{"compound": "SnSi2Ge3", "space_group": "P21", "system": "neutral Sn-on-Si antisite (site 2 of 2), 24-atom cell, from the pure elements", "method": "PET-OMat-S (machine-learned potential)", "ΔEf [eV]": 0.19}
{"compound": "YIrBi", "space_group": "P-62m", "method": "vdW-DF-cx", "DOS within ~0.2 eV of EF [states/eV per atom]": 0.555}
{"compound": "CsCl2", "space_group": "I4/mmm", "system": "(110) face, film 10.0 angstroms in thickness", "method": "HSE12s", "remark": "doubtful: it includes the strain energy of another functional's geometry", "E_surf [J/m2]": 0.08}
{"compound": "At2Br", "space_group": "C2", "system": "two-dimensional (2D) nanosheet, thickness 1 layer", "method": "r2SCAN+D3(BJ)", "conduction-band effective mass [mₑ]": 5.53}
{"compound": "Mg2HgZn2Se5", "space_group": "I-4m2", "system": "(100) face, film 4.1 angstroms in thickness", "method": "hybrid DFT (HSE06)", "E_surf [J/m2]": 0.29}
{"compound": "GaSn2Sb", "space_group": "I-42d", "system": "(110) surface, 11.2 Å film", "method": "MACE-MPA-0 (machine-learned potential)", "E_surf [J/m2]": 0.44}
{"compound": "Na2Li2ZrS2O2", "space_group": "C2/m", "method": "AM05", "remark": "doubtful: it includes the strain energy of another functional's geometry", "ΔH_mix relative to Na2Li2ZrO4 (C2/m) and Na2Li2ZrS4 (C2/m) [meV atom⁻¹]": 47.24}
{"compound": "InN", "space_group": "F-43m", "system": "Pt substituting for In, 1 in 27", "method": "r2SCAN+rVV10", "substitutional energy [eV]": 4.28}
{"compound": "PtAg3", "space_group": "Pm-3m", "system": "Zn on the Ag site (Zn_Ag), substituted fraction x = 1/24", "method": "vdW-DF-cx", "DOS within ~0.4 eV of EF [states/eV per atom]": 0.293}
{"compound": "BaMnFeP2", "system": "(100) film, about 8 Å thick", "method": "DFT (r2SCAN)", "remark": "doubtful", "WF [eV]": 3.47}
{"compound": "Zr3C2N", "space_group": "P-3m1", "system": "(10-10) face, film 11.4 angstroms in thickness", "method": "hybrid DFT (HSE06)", "DOS within ~0.2 eV of EF [states/eV per atom]": 0.269}
{"compound": "YPt2Al", "space_group": "P6_3/mmc", "system": "(10-10) face, film 11.2 angstroms in thickness", "method": "DFT (r2SCAN)", "mean nearest-neighbour distance [Å]": 2.637, "z_max − z_min of the slab's atomic positions [Å]": 9.688, "min. internuclear distance [Å]": 2.531}
{"compound": "4H-silver iodide", "space_group": "P6_3mc", "system": "two-dimensional (2D) nanosheet, 3-layer stack", "method": "HSE06+D3", "ionization energy [eV]": 6.36}
{"compound": "Ti3AuN2", "space_group": "P6_3/mmc", "system": "neutral Ti on the Au site (Ti_Au), calculated in a cell of 48 atoms", "method": "DFT (PBEsol)", "DOS within ~0.4 eV of EF [states/eV per atom]": 0.594}
{"compound": "Si4C", "space_group": "I41/amd", "system": "Ge substituting for Si (next to 2 C), 1 in 40", "method": "DFT (LDA)", "remark": "doubtful: it includes the strain energy of another functional's geometry", "substitutional energy [eV]": 0.48}
{"compound": "Sr3Ga3N5", "space_group": "P-1", "system": "neutral N vacancy (site 2 of 5), 44-atom cell, from the pure elements", "method": "DFT (PBEsol)", "ΔEf [eV]": 2.37}
{"compound": "Sr3CoRuO6", "space_group": "R-3c", "method": "DFT (r2SCAN)", "remark": "doubtful: the run may have ended in a false, metastable or unconverged electronic or spin state", "theoretical energy gap between occupied and unoccupied states [eV]": 0.000}
{"compound": "InGa4Al3As8", "space_group": "Pm", "system": "Be on the Al site (Be_Al) (site 1 of 3), substituted fraction x = 1/6", "method": "hybrid DFT (HSE06)", "substitutional energy [eV]": 1.41}
{"compound": "Ta2HfVC3", "space_group": "P1", "method": "DFT (r2SCAN)", "mass density [g/cm^3]": 12.11, "mean nearest-neighbour distance [Å]": 2.123, "average distance d_avg from V to the 4 nearest atoms [Å]": 2.091, "average distance d_avg from Hf to the 4 nearest atoms [Å]": 2.234}
{"compound": "Ge9C", "space_group": "R3m", "method": "DFT (r2SCAN)", "DOS within ~0.2 eV of EF [states/eV per atom]": 0.064}
{"compound": "In2GaS4", "space_group": "P2_1/m", "method": "PET-OMat-S (machine-learned potential)", "remark": "doubtful: it includes the strain energy of another functional's geometry", "ΔH_mix relative to In3S4 (R-3m) and Ga3S4 (R-3m) [meV atom⁻¹]": 11.53}
{"compound": "thallium periodate", "space_group": "I4_1/a", "system": "(100) face, film 8.8 angstroms in thickness", "method": "r2SCAN+SOC", "ionization energy [eV]": 7.24}
{"compound": "Mg3Y2Cu", "space_group": "R-3m", "system": "neutral Cu vacancy (V_Cu), 24-atom cell, μi = μi(pure element)", "method": "PET-OMAD-S (machine-learned potential)", "ΔEf [eV]": 0.85}
{"compound": "Ta3V3Pt2", "space_group": "R32", "method": "DFT (r2SCAN)", "mean atomic volume [Å³/atom]": 15.6}
{"compound": "RbSrCl2Br", "space_group": "P4/mbm", "method": "rev-vdW-DF2", "remark": "doubtful: it includes the strain energy of another functional's geometry", "ΔHf [eV/atom]": -2.38}
{"compound": "Rb2CoF4", "space_group": "I4/mmm", "system": "(001) face, film 20.5 angstroms in thickness", "method": "MS0", "remark": "doubtful", "DOS within ~0.2 eV of EF [states/eV per atom]": 0.443, "spin polarisation near the Fermi level [%]": -100, "max. atomic spin moment ms [μ_B]": 2.752}
{"compound": "ZrSnSe4", "space_group": "I-4", "method": "SCAN+rVV10", "theoretical maximum bandgap in the neighbourhood of the Fermi energy [eV]": 1.187, "theoretical energy gap between occupied and unoccupied states [eV]": 1.187}
{"compound": "In2AlSb3", "space_group": "Cmc2_1", "system": "(100) face, film 8.9 angstroms in thickness", "method": "MS0", "remark": "doubtful: it includes the strain energy of another functional's geometry", "E_surf [J/m2]": 0.43}
{"compound": "AuZn2Ga", "space_group": "P4/mmm", "system": "(110) face, film 4.9 angstroms in thickness", "method": "DFT (r2SCAN)", "E_surf [J/m2]": 0.50}
{"compound": "3R-copper gallium oxide", "system": "Mn on the Cu site (Mn_Cu), x_Mn = 7.69%", "experiment": "undoped CuGaO2 (R-3m): band gap 2.55 eV (powder, optical absorption)", "method": "GAM", "theoretical maximum bandgap in the neighbourhood of the Fermi energy [eV]": 0.878, "theoretical energy gap between occupied and unoccupied states [eV]": 0.000}
{"compound": "Zr3Au2In", "space_group": "P4/mmm", "system": "Ti on the Zr site (Ti_Zr) (next to 4 Au, 4 In and 4 Zr), substituted fraction x = 1/12", "method": "r2SCAN+SOC", "DOS within ~0.4 eV of EF [states/eV per atom]": 0.879}
{"compound": "Mg4PdAg2", "space_group": "R-3m", "system": "Pt on the Ag site (Pt_Ag), substituted fraction x = 1/8", "method": "DFT (PBEsol)", "DOS within ~0.4 eV of EF [states/eV per atom]": 0.335}